{"formula": "orthorhombic Pt3Ti2CuAl6", "sg": "Cmmm", "xc": "EAM (force field)", "remark": "doubtful: it relaxed to a cell whose proportions differ from the given one's by over 8%", "shear modulus (VRH average) [GPa]": 42.31, "VRH Young's modulus [GPa]": 115.3, "Poisson's ratio (Voigt–Reuss–Hill average)": 0.363, "longitudinal sound speed in the polycrystalline material [km s⁻¹]": 4.921, "isotropic aggregate VS [km s⁻¹]": 2.284, "Debye temperature derived from elastic moduli [K]": 307.4}
{"formula": "IrAu5", "sg": "C2/m", "xc": "PET-OMat-S (machine-learned potential)", "compression modulus [GPa]": 156}
{"formula": "chalcopyrite magnesium silicon arsenide", "xc": "optB86b-vdW", "calculated band gap Eg [eV]": 1.20, "lab value": "optical gap 1.83 eV (at an unstated temperature)"}
{"formula": "triclinic BaSrCaPbSe4", "sg": "P1", "xc": "PET-MAD-S 1.6+D3(BJ) (machine-learned potential)", "average volume per atom [Å^3/atom]": 30.1}
{"formula": "monoclinic Mo2Br7Cl", "sg": "Cm", "xc": "HSE06", "max. atomic spin moment ms [μ_B]": 0.884}
{"formula": "CS2", "sg": "P42/mnm", "case": "at 4 GPa", "xc": "rVV10", "average electron effective mass [mₑ]": 0.72}
{"formula": "LuAlH6", "sg": "R-3m", "xc": "rev-vdW-DF2", "average volume per atom [Å^3/atom]": 8.0}
{"formula": "monoclinic Hg3Bi2S2Cl8", "sg": "C2/m", "case": "-0.8% biaxial strain parallel to (100)", "xc": "rev-vdW-DF2", "average electron effective mass [mₑ]": 1.65}
{"formula": "tetragonal Pu2Pt2Pb", "sg": "P4/mbm", "xc": "HISS", "calculated band gap Eg [eV]": 0.00}
{"formula": "NiF3", "sg": "Pm-3m", "xc": "r2SCAN", "remark": "doubtful", "spin polarization ratio near the Fermi energy [%]": 75.30, "max. atomic spin moment ms [μ_B]": 1.075}
{"formula": "cubic CsLi3Ta4Se12", "sg": "Im-3", "xc": "HSE06", "calculated band gap Eg [eV]": 0.23}
{"formula": "monoclinic RbUO3Cl", "sg": "P2_1/m", "case": "uniaxial strain ∥ [100]: +3%, transverse dimensions constant", "xc": "HSE06", "calculated band gap Eg [eV]": 3.81}
{"formula": "HfPd8", "sg": "I4/mmm", "xc": "HSE06", "remark": "without LO-TO splitting", "highest optical phonon frequency at Γ [cm^-1]": 198}
{"formula": "tetragonal Sc5InN6", "sg": "P4/mmm", "case": "-3% biaxial strain parallel to (001), zero out-of-plane strain", "xc": "PET-MAD-S 1.6 (machine-learned potential)", "elastic strain energy [meV/atom]": 35.46, "average in-plane stress (tensile positive) [GPa]": -18.10}
{"formula": "tetragonal ZrTiO4 (zirconium titanate)", "sg": "I-4m2", "xc": "r2SCAN", "calculated band gap Eg [eV]": 2.63, "lab value": "ZrTiO4 (alloy, Pbcn): band gap 3.65 eV (diffuse reflectance at room temperature)"}
{"formula": "orthorhombic Rb2MnBr4", "sg": "Fmmm", "case": "+2% uniaxial deformation along [001]", "xc": "revTPSS", "max. atomic spin moment ms [μ_B]": 4.346}
{"formula": "rhombohedral In4GaP4As", "sg": "R3m", "xc": "r2SCAN", "average volume per atom [Å^3/atom]": 25.2}
{"formula": "α-tetrathiafulvalene (C6H4S4)", "xc": "LDA", "remark": "doubtful", "average electron effective mass [mₑ]": 1.48}
{"formula": "tetragonal Sr4CuAuAs2", "sg": "P4/mmm", "case": "P4/mmm ordered phase, 33% dissimilar pairs", "xc": "SevenNet-l3i5 (machine-learned potential)", "relative energy taking the P4/mmm atomic ordering with 100% unlike-species pairs as zero [meV/atom]": 19.70}
{"formula": "trigonal Co2Al2Sn", "sg": "P-3m1", "xc": "r2SCAN", "E_f [eV atom⁻¹]": -0.20}
{"formula": "tetragonal Mn2FeSn", "sg": "P4/mmm", "xc": "PBEsol", "magnetization M [Bohr magnetons per atom]": 1.53, "lab value": "Mn2FeSn (alloy, P63/mmc): saturation moment per atom 1.045 μB (5 K, neutron powder diffraction)"}
{"formula": "monoclinic Ba4PtTeI2", "sg": "P2/m", "xc": "HSE06", "mean density of states in a window of roughly ±0.2 eV centred on EF [states/eV per atom]": 0.440}
{"formula": "Zr3NiGa2Al3", "sg": "P-62m", "xc": "SevenNet-l3i5 (machine-learned potential)", "C44 [GPa]": 48.28, "Poisson's ratio (Voigt–Reuss–Hill average)": 0.356, "longitudinal sound speed in the polycrystalline material [km s⁻¹]": 5.338, "isotropic aggregate VS [km s⁻¹]": 2.521, "Debye temperature derived from elastic moduli [K]": 327.1}
{"formula": "YLuN2", "sg": "P-3m1", "case": "at 12 GPa", "xc": "PBEsol", "reflectance at 589 nm [%]": 29.20, "RI at 589 nm": 2.817, "RI at 193 nm": 2.421, "k (193 nm)": 1.104}
{"formula": "orthorhombic Ti6W5Rh", "sg": "Immm", "xc": "r2SCAN", "E_f [eV atom⁻¹]": -0.08}
{"formula": "rhombohedral MnTeS2", "sg": "R-3m", "xc": "PBEsol", "average volume per atom [Å^3/atom]": 19.0}
{"formula": "tetragonal Co2Pd2Fe3", "sg": "I4mm", "xc": "HSE06", "remark": "doubtful: it includes the strain energy of another functional's geometry", "E_f [eV atom⁻¹]": -0.22}
{"formula": "C7H5NO5", "sg": "P-1", "case": "+0.75% biaxial strain in the (001) plane", "xc": "rVV10", "elastic strain energy [meV/atom]": 0.097, "average in-plane stress (tensile positive) [GPa]": 0.224}
{"formula": "cubic Li2NiIn", "sg": "F-43m", "case": "lattice fixed to that of Li2PtIn", "xc": "PBEsol", "mean nearest-neighbor separation [Å]": 2.724, "Ni-site bond length averaged over the 8 nearest neighbours [Å]": 2.724}
{"formula": "monoclinic RuO2 (ruthenium dioxide)", "sg": "C2/m", "xc": "r2SCAN", "mean density of states in a window of roughly ±0.2 eV centred on EF [states/eV per atom]": 0.507}
{"formula": "tetragonal URh2Si2", "sg": "I4/mmm", "case": "+2.4% biaxial strain parallel to (110)", "xc": "r2SCAN", "magnetization M [Bohr magnetons per atom]": 0.00}
{"formula": "monoclinic Cs2KRbTe6", "sg": "Cm", "xc": "PET-OMAD-S (machine-learned potential)", "compression modulus [GPa]": 16}